DFT results

* NaAgAl2S4 (space group I-4), +1% biaxial strain in the (001) plane: r2SCAN+D3(BJ) cell volume per atom 21.6 Å³/atom
* hexagonal BeKSb (space group P-6m2, no. 187): vdW-DF2 cell volume per atom 29.2 Å³/atom
* rhombohedral ZnCuIrSr (space group R3m, no. 160), uniaxially strained by -0.5% along [1-100]: PET-MAD-S 1.6 (machine-learned potential) cell volume per atom 21.1 Å³/atom
* tetragonal AlIr2TiY (space group I-4m2, no. 119): AM05 cell volume per atom 18.0 Å³/atom
* hexagonal Ag2Tl2SeTe (space group P-6m2, no. 187): MACE-MPA-0 (machine-learned potential) cell volume per atom 29.8 Å³/atom
* CoNi3Si8 (space group Pm-3m): BEEF-vdW cell volume per atom 13.2 Å³/atom
* γ-InSe: HSE06+D3 cell volume per atom 30.1 Å³/atom
* tetragonal Mo2TaTiGe2 (space group P4mm, no. 99): HSE06 cell volume per atom 15.9 Å³/atom
* AgTlS (space group P-6m2): PBEsol cell volume per atom 23.2 Å³/atom
* NiCu4 (space group I4/m), -2.4% biaxial strain in the (001) plane: HSE06 cell volume per atom 11.4 Å³/atom
* rhombohedral Al5In2P7 (space group R3m, no. 160): PET-MAD-S 1.6 (machine-learned potential) cell volume per atom 21.9 Å³/atom
* hexagonal AgY (space group P6_3/mmc, no. 194): PBEsol cell volume per atom 25.9 Å³/atom; vs measured: AgY (Pm-3m): volume 23.52 Å³/atom (diffraction)
* Cd4Pb2Se3STe2 (space group C2): r2SCAN cell volume per atom 33.6 Å³/atom
* monoclinic Zr2HfB2 (space group C2/m, no. 12): HSE12s cell volume per atom 16.9 Å³/atom
* YCuMnGe2 (space group I-4m2), +0.75% uniaxial strain along [110]: r2SCAN cell volume per atom 17.5 Å³/atom
* cubic SnZrRa2O6 (space group Fm-3m, no. 225): LDA cell volume per atom 14.3 Å³/atom
* Sn5GeSi3C (space group Cm), at 1 GPa: r2SCAN cell volume per atom 24.6 Å³/atom
* tetragonal PtSeO4 (space group I-4, no. 82): PBEsol cell volume per atom 13.4 Å³/atom
* orthorhombic BiCa2Sb2 (space group Immm, no. 71), -2.4% biaxial strain parallel to (100): PBEsol+D3(BJ) cell volume per atom 27.3 Å³/atom
* monoclinic GaIn2AlPSb3 (space group Pm, no. 6): PBEsol cell volume per atom 29.3 Å³/atom
* hexagonal CoGeN2 (space group P6_3/mmc, no. 194): N12 cell volume per atom 9.9 Å³/atom
* tetragonal ZnGeN2 (space group I-42d, no. 122), +1% biaxial strain parallel to (001): PET-OMat-S+D3(BJ) (machine-learned potential) cell volume per atom 11.5 Å³/atom; vs measured: unstrained ZnGeN2 (Pna21): volume 11.40 Å³/atom (diffraction)
* trigonal Zn2BeTe3 (space group P3m1, no. 156), at p = 1 GPa: HSE06 cell volume per atom 26.3 Å³/atom
* HfZrAg (space group I4mm): r2SCAN+SOC cell volume per atom 20.9 Å³/atom
* InBiS (space group C2/m): BEEF-vdW cell volume per atom 33.8 Å³/atom
* orthorhombic AlMoO4 (space group Cmmm, no. 65): PET-OMat-S (machine-learned potential) (remark: doubtful: it relaxed to a cell whose proportions differ from the given one's by over 8%) cell volume per atom 10.3 Å³/atom
* 1T-PdS2: rVV10 cell volume per atom 18.3 Å³/atom; vs measured: PdS2 (Pbca): volume 18.99 Å³/atom (diffraction)
* rhombohedral Sr2BN2H (space group R-3m, no. 166): PET-MAD-S 1.6 (machine-learned potential) cell volume per atom 18.5 Å³/atom
* tetragonal NiCaBN (space group P4/nmm, no. 129): PBEsol cell volume per atom 11.5 Å³/atom
* trigonal Ca3As2 (space group P-3m1, no. 164): r2SCAN (remark: doubtful: it relaxed to a cell whose proportions differ from the given one's by over 8%) cell volume per atom 28.5 Å³/atom
* tetragonal Tl2HSBr (space group P4mm, no. 99): HSE06 cell volume per atom 27.9 Å³/atom
* rhombohedral Au5W (space group R32, no. 155): EAM (force field) cell volume per atom 17.3 Å³/atom